[DFT-LDA] HfScN₂ [P6₃/mmc]: calculated band gap = 0.00 eV
[SevenNet-l3i5 (machine-learned potential)] orthorhombic perovskite InBiO₃ [Pna2₁], (001) in-plane biaxial strain of -1.2%: volume = 14.5 Å³ per atom [expt.: unstrained InBiO3 (Pna21): volume 13.99 Å³/atom (diffraction)]
[PBEsol+SOC] CaCrMnP2 [I-4m2], -3% biaxial strain in the (100) plane: calculated band gap = 0.00 eV
[r2SCAN meta-GGA] ReK₂RbO₄ [I4̄], (001) in-plane biaxial strain of -1.6% (remark: without LO-TO splitting): highest zone-center phonon frequency = 870 cm⁻¹